formula	symmetry	case	theory	remark	theoretical band gap [eV]	observed
orthorhombic NbKO3	-	-2% uniaxial strain along [100]	HSE06@PBE	-	4.22	-
ordered Sn0.0625Si0.4375Ge0.5	P-4m2	at 4 GPa	DFT (PBEsol)	doubtful: the gap is so narrow that the bands may be crossed or inverted	0.10	-
Ga4ZnCdO8	F-43m	-	HSE06@PBE	-	3.32	-
GeSc2S2Te2	-	atomically thin sheet, +1% biaxial strain in its plane	HSE06 hybrid DFT	-	0.00	-
Nb2O5	Cm	-	r2SCAN+rVV10	-	2.98	Nb2O5 (phase not stated): band gap = 3.4 eV (approximate)
PbHg4S5	Imm2	+1% biaxial strain in the (100) plane	LAK	-	1.02	-
scheelite-type HfGeO4	-	+3% biaxial strain in the (001) plane	SCAN	-	4.31	-
RuIr3Ni2Si3	P3m1	-3% uniaxial strain along [0001]	DFT (PBEsol)	-	0.00	-
Ga2CdO4 spinel	-	-	HSE06@PBE	-	3.24	band gap = 3.5 eV (powder, diffuse reflectance)
α-WB	-	-1.6% biaxial strain in the (001) plane	SCAN	-	0.00	unstrained WB (I41/amd): band gap = 0 eV (a metal, no gap)
ordered Cd0.375Hg0.625S	P3m1	-	DFT (PBE)	doubtful: so small a gap may close between the k-points	0.03	-
Cd2Hg2O3Te	P4/mmm	-	DFT (PBEsol)	-	0.00	-